## Te3SeO8 (space group C2), at 4 GPa
PET-MAD-S 1.6 (machine-learned potential) results
volume: 13.5 Å³/atom
expt.: Te3SeO8 (P-1) at ambient pressure: volume = 14.64 Å³/atom (diffraction)

## orthorhombic IrV (space group Cmcm, no. 63)
r2SCAN meta-GGA results
volume: 13.7 Å³/atom
expt.: IrV (P4/mmm): volume = 14.00 Å³/atom (diffraction)

## tetragonal Pt4Nb (space group I4/m, no. 87)
HSE06 hybrid DFT results
volume: 15.4 Å³/atom

## tetragonal ordered Sc0.6In0.2Al0.2N (space group I4mm, no. 107)
SCAN results
volume: 11.1 Å³/atom

## orthorhombic HfGe2 (space group Cmcm, no. 63), ε_[001] = -1%, uniaxial
GGA-PBEsol results
volume: 17.3 Å³/atom
expt.: unstrained HfGe2 (Cmcm): volume = 18.03 Å³/atom (diffraction)

## tetragonal Fe2LuSi2 (space group I4/mmm, no. 139)
WC results
volume: 14.1 Å³/atom

## Si7C (space group I-42m), at 10 GPa
GGA-PBEsol results
volume: 15.8 Å³/atom

## LaSeO3H (space group P21/m)
SevenNet-l3i5+D3(BJ) (machine-learned potential) results
volume: 18.8 Å³/atom

## triclinic SOF2 (space group P1, no. 1)
r²SCAN+D3(BJ) results
volume: 15.8 Å³/atom

## trigonal ordered Cd0.375Hg0.25Zn0.375S (space group P3m1, no. 156)
HSE06 hybrid DFT results
volume: 23.5 Å³/atom

## orthorhombic Ni3Nb (space group Pmmn, no. 59), ε_[010] = +1%, uniaxial
GGA-PBEsol results
volume: 12.0 Å³/atom
expt.: unstrained Ni3Nb (Pmmn): volume = 12.32 Å³/atom (diffraction)

## hexagonal Ba3NAs (space group P63/mmc, no. 194)
r2SCAN meta-GGA results
volume: 30.5 Å³/atom

## monoclinic Pt7AgGe2 (space group Cm, no. 8)
r²SCAN+rVV10 results
volume: 16.1 Å³/atom

## rhombohedral Sn2AuSb (space group R3m, no. 160)
r2SCAN meta-GGA results
volume: 26.5 Å³/atom

## Be3Zn2Se2Te3 (space group R3m)
HSE06 hybrid DFT results
volume: 22.7 Å³/atom

## AlSbO3 (space group R3m)
WC results
volume: 11.1 Å³/atom

## hexagonal AlYIn (space group P63/mmc, no. 194)
GGA-PBEsol results
volume: 22.3 Å³/atom

## PtCdAg2 (space group P-6m2)
SOGGA results
volume: 16.5 Å³/atom

## monoclinic NbY2KO6 (space group C2/m, no. 12)
r2SCAN meta-GGA results
volume: 13.9 Å³/atom

## rhombohedral Ga2In5P5As2 (space group R3m, no. 160), +0.75% equibiaxial strain in (0001)
GGA-PBEsol results
volume: 24.9 Å³/atom

## Au3Hg2In3Te8 (space group P-4)
GGA-PBEsol results
volume: 33.1 Å³/atom

## gamma-Ge3N4 (space group Fd-3m, no. 227), 2.5 GPa
GGA-PBEsol results
volume: 9.9 Å³/atom

## orthorhombic ordered Ge0.5Si2.5C (space group Amm2, no. 38), 1.5 GPa
TPSS results
volume: 15.1 Å³/atom

## orthorhombic Pb2HfGeO8 (space group Pmmm, no. 47)
r²SCAN-L results
volume: 12.7 Å³/atom

## SrTiSi2O7 (space group Cmcm), +1.5% uniaxial strain along [001]
r2SCAN meta-GGA results
volume: 12.6 Å³/atom

## rhombohedral ordered In0.2Al0.8P0.8As0.2 (space group R3m, no. 160)
BEEF-vdW results
volume: 22.5 Å³/atom

## hexagonal AgRbTe (space group P-6m2, no. 187)
DFT-LDA results
volume: 31.6 Å³/atom

## cubic GaNiFe2 (space group F-43m, no. 216)
optB88-vdW results
volume: 11.8 Å³/atom
expt.: GaNiFe2 (Fm-3m): volume = 12.07 Å³/atom (diffraction)

## tetragonal NiRu2W (space group I4/mmm, no. 139)
HSE06 hybrid DFT results
volume: 13.2 Å³/atom

## rhombohedral Pt2PdSb2 (space group R-3m, no. 166)
MS1 results
volume: 19.4 Å³/atom

## cubic ordered Mg0.25Zn0.75S (space group P-43m, no. 215)
PET-MAD-S 1.6 (machine-learned potential) results
volume: 20.3 Å³/atom

## Ca2MgNSb (space group P4/mmm)
HSE06 hybrid DFT results
volume: 20.7 Å³/atom